DFT results

PbBi2S4 [Pnma] / r2SCAN+rVV10 / net magnetic moment: 0.0 μB/atom
Li2CuN [Pbcm] / HSE06 hybrid DFT / calculated band gap: 1.3 eV
ZrFe4P2 [P42/mnm] / r2SCAN+rVV10 / formation energy: -0.6 eV/atom
GdCuS2 [P21/c] / r2SCAN+D3 / net magnetic moment: 0.0 μB/atom
CuIrS4 [P21/c], no spin / r2SCAN meta-GGA / formation energy: -0.3 eV/atom
anticotunnite lithium oxide / r2SCAN meta-GGA / formation energy: -1.9 eV/atom; vs observed: Li2O (Fm-3m): formation enthalpy -598 kJ/mol (298 K, Kubaschewski thermochemical tables)
Ba4Cu2ZnMoO10 [Fmm2] / r2SCAN meta-GGA / spin polarisation of a current along its best direction: 0.0 % / largest altermagnetic splitting: 0.00 eV / mean altermagnetic splitting: 0.000 eV
K2MgB3P5 [P21] / r2SCAN+rVV10 / formation energy: -0.5 eV/atom
lutetium fluoride [R-3c] / r2SCAN+U+rVV10 / volume: 16 Å³/atom
KCu2NbS4 [Ama2] / HSEsol / calculated least direct gap: 2.78 eV / density: 3.47 g/cm³ / energy above competing phases: -4 meV/atom
La3BeCrS7 [P63] / r2SCAN meta-GGA / volume: 22 Å³/atom
antifluorite sodium telluride / HSE06 hybrid DFT / calculated band gap: 2.9 eV
Li2OsSi3 [P63/mmc] / r2SCAN meta-GGA / volume: 14 Å³/atom
RuPt3 [Pm-3m] / r2SCAN meta-GGA / net magnetic moment: 0.0 μB/atom
Mg2MnMoO6 [R3] / r2SCAN meta-GGA / volume: 11 Å³/atom
La3OsI3 [I4132] / r2SCAN+rVV10 / net magnetic moment: 0.0 μB/atom
Ag2HgSnSe4 [I-4] / r2SCAN+rVV10 / density: 6.37 g/cm³ / energy above competing phases: 11 meV/atom / cohesive energy: 2.94 eV/atom; vs observed: Ag2HgSnSe4 (orthorhombic, Pmn21): density 6.523 g/cm³ (calculated from X-ray cell)
BaAu2Ge2 [P4/nmm] / r2SCAN meta-GGA / volume: 23 Å³/atom
alpha-lithium boron nitride / the RPA on formation and cohesion (on PBEsol's orbitals) / formation energy by the RPA: -0.90 eV per atom / cohesive energy by the RPA: 4.16 eV per atom; vs observed: formation enthalpy -534 kJ/mol (give or take 0.029)
SbC2F3 [Pm] / r2SCAN+rVV10 / calculated band gap: 0.1 eV
KBiPt2O6 [C2/m] / r2SCAN meta-GGA / density: 6.97 g/cm³ / energy above competing phases: 154 meV/atom / cohesive energy: 4.03 eV/atom
Cs2Ag2TiS4 [P42/mcm] / HSE06 hybrid DFT / calculated band gap: 2.4 eV; vs observed: band gap 2.44 eV (optical absorption)
Rh2CuBe3 [P-3m1] / r2SCAN meta-GGA / bulk modulus: 204 GPa
MnFe2GeO6 [R3] / r2SCAN+U / density: 5.42 g/cm³ / energy above competing phases: 29 meV/atom
RbNaHfO3 [Cmcm] / r2SCANh / calculated least direct gap: 3.48 eV / density: 5.31 g/cm³
LaCoAl4 [Pmma] / r2SCAN meta-GGA / formation energy: -0.5 eV/atom
lithium hydrosulfide [Pnma] / r2SCAN meta-GGA / volume: 16 Å³/atom; vs observed: LiHS (Ama2): volume 15.90 Å³/atom (diffraction)
CrAlSi [P3212] / r2SCAN meta-GGA / shear modulus: 111 GPa / Young's modulus: 273 GPa
cesium hexafluorotantalate [R-3] / r2SCAN meta-GGA / volume: 18 Å³/atom
CIPS [P31c] / HSE06 hybrid DFT / calculated least direct gap: 2.48 eV
ThSe [Fm-3m] / r2SCAN meta-GGA / bulk modulus: 107 GPa; vs observed: bulk modulus 125 GPa (high-pressure X-ray diffraction)
iron(III) iodide [C2/m] / r2SCAN+rVV10 / volume: 35 Å³/atom